| Compound | Symmetry | System | Theory | Remark | Result | experiment |
|---|---|---|---|---|---|---|
| Rh$_{2}$CoPtAl$_{4}$ | R$\bar{3}$m, no. 166 | -1% equibiaxial strain in (0001) | PBEsol | - | strain normal to the (0001) plane 0.734 % | - |
| Li$_{2}$AgSb | Amm2, no. 38 | - | PBEsol | - | volume 23.6 Å³ per atom | Li2AgSb (F-43m): volume 17.83 Å³/atom (diffraction) |
| IrGa | R$\bar{3}$m, no. 166 | - | SCAN | doubtful: it includes the strain energy of another functional's geometry | formation energy -0.24 eV per atom | IrGa (Pm-3m): formation enthalpy -86.6 kJ/mol (give or take 0.019, by direct synthesis calorimetry) |
| PtCu$_{6}$Ga | P$\bar{6}$m2, no. 187 | - | PET-OMat-S (machine-learned potential) | - | volume 12.8 Å³ per atom | - |
| pyrochlore Bi2Sn2O7 | Fd-3m | -1% biaxial strain in the (110) plane | HSE06 | - | density 8.643 g/cm³; mean distance to the nearest neighbour 2.115 Å; shortest distance from Bi to its first shell of neighbours 2.284 Å; longest distance from Bi to its first shell of neighbours 2.600 Å; strain normal to the (110) plane 0.905 % | - |
| CrCo | Pnma | at 20 GPa | r2SCAN | - | volume 9.9 Å³ per atom | - |
| Nb$_{4}$CrOsB$_{4}$ | P4/m, no. 83 | - | PET-OMat-S (machine-learned potential) | - | formation energy -0.59 eV per atom | - |
| MgCeCu$_{2}$ | P6$_{3}$/mmc, no. 194 | - | r2SCAN | - | formation energy -0.08 eV per atom | - |
| SrCu | P6$_{3}$/mmc, no. 194 | - | PBEsol | - | density of states within about 0.2 eV of the Fermi level 0.571 states/eV per atom; shear modulus (Hill average) 12.74 GPa; Young's modulus (Hill average) 32.93 GPa; elastic constant C11 59.65 GPa; elastic constant C12 24.78 GPa; elastic constant C13 10.82 GPa | - |
| CrWNi$_{10}$ | Cm, no. 8 | - | PBEsol | - | mean distance from the Ni site to its 12 nearest neighbours 2.483 Å | - |
| Nb$_{2}$GaCl$_{6}$ | C2/m, no. 12 | - | r2SCAN+rVV10 | - | density 3.727 g/cm³; mean distance to the nearest neighbour 2.551 Å; lattice constant a 12.68 Å; lattice constant b 3.350 Å; lattice constant c 10.56 Å; β of the conventional cell 111.6 ° | - |
| WSe2 | Pa-3 | at 8 GPa | r2SCAN+rVV10 | - | volume 18.8 Å³ per atom | WSe2 (P63/mmc) at ambient pressure: volume 20.26 Å³/atom (diffraction) |
| niobium monotelluride | P6$_{3}$/mmc, no. 194 | +1% equibiaxial strain in (11$\bar{2}$0) | PBEsol | - | volume 22.9 Å³ per atom | - |
| ScPtCo$_{2}$ | P4/mmm, no. 123 | - | HSE06 | - | calculated band gap 0.00 eV | - |
| Ga4Al2AsSb5 | C2 | +1% biaxial strain in the (001) plane, other dimensions held | PBEsol | doubtful: the gap is so narrow that the bands may be inverted | mean electron effective mass 0.02 electron masses | - |
| SrPtGa | P2$_{1}$3, no. 198 | - | vdW-DF-cx | doubtful: it includes the strain energy of another functional's geometry | formation energy -0.82 eV per atom | - |